BaO3 (space group Aea2), (010) surface, 3.6 Å film by HSEsol+SOC => calculated bandgap 3.87 eV
SrCuTaS4 (0 1 0) (space group No. 11), 8.3 Å thick film by HSE06 hybrid DFT => calculated bandgap 3.14 eV
In2GaP2As (space group No. 119) by HSE06 hybrid DFT => calculated bandgap 1.19 eV
Fe5GaAl4 (space group P4/mmm), (110) surface, 8.1 Å film by HSE06 hybrid DFT => calculated bandgap 0.00 eV
ScAlSe3 (space group No. 36) by HSE06+D3 => calculated bandgap 1.84 eV
TaReSi (10-10) (space group No. 189), 11.8 Å thick film by HSE06 hybrid DFT => calculated bandgap 0.00 eV [lab value: bulk TaReSi (Ima2): band gap = 0 eV (a metal, no gap)]
WTiSi2 (space group No. 31) by r2SCAN meta-GGA => calculated bandgap 0.00 eV
CaNi4Sn2 (1 0 1) (space group No. 140), 8.1 Å thick film by r2SCAN meta-GGA => calculated bandgap 0.00 eV
Zr4RuRh (space group P4/mmm), (101) surface, 12.5 Å film by DFT (PBEsol) => calculated bandgap 0.00 eV
Fr3IrF6 (space group Fm-3m), (110) surface, 6.8 Å film by HSE12s (remark: doubtful: the cells may differ in a second way, such as a distortion that only some of them made, so their differences needn't come from the stated change) => calculated bandgap 3.26 eV
MgZnW2N4 (space group No. 44) by GW (G0W0 from r2SCAN) => calculated bandgap 1.05 eV
Cs3K2AuAs2 (space group No. 166) by r2SCAN+SOC => calculated bandgap 1.28 eV